Simulation summary

CuPtMo2S6 (C2) by r²SCAN+rVV10 -> net spin moment 0.0 μB/atom
wurtzite ZnTe by GW (G0W0@HSE06) -> calculated E_gap 2.8 eV; vs measured: ZnTe (P63mc): band gap 2.3 eV (nanostructure, micro-photoluminescence of single nanowires at room temperature)
copper zirconium nitride (CuZr2N3) (R-3m), (0001) facet by r²SCAN -> E_surf 1.3 J m⁻²
YCo5 intermetallic (P6/mmm) by r²SCAN with spin-orbit coupling, self-consistent -> MCA constant K from self-consistent r2SCAN calculations 6.80 MJ/m³, magnetocrystalline anisotropy energy per magnetic site in r2SCAN with self-consistent spin-orbit coupling 0.701 meV
Ca2MnAl3 intermetallic (P63/mmc), (10-10) facet by r²SCAN -> E_surf 0.9 J m⁻²
copper iron rhodium oxide (Cu2FeRh3O7) (R3m) by r²SCAN+U -> theoretical density 6.72 g cm⁻³, energy relative to competing phases 19 meV/atom
lacunar spinel GeV4S8, double counting: fixed, bands: r2scan, kelvin: 600 by r²SCAN+DMFT at 600 K with a fixed double counting, paramagnetic -> DMFT spectral gap in the paramagnetic state 0.0 eV, largest long-time local moment (z component, paramagnetic DMFT) 1.01 Bohr magnetons, largest DMFT instantaneous on-site magnetic moment (z component) 2.01 Bohr magnetons; vs measured: GeV4S8 (F-43m): band gap 0.3 eV (single crystal, dc resistivity)
CrHfNSe2 (P-3m1) by r²SCAN+rVV10 (remark: the magnetic order is undecided) -> max. atomic moment 2.91 Bohr magnetons, μ_0M_s 0.40 T, energy of the lowest non-ferromagnetic order relative to the ferromagnetic state 0.0 meV per magnetic atom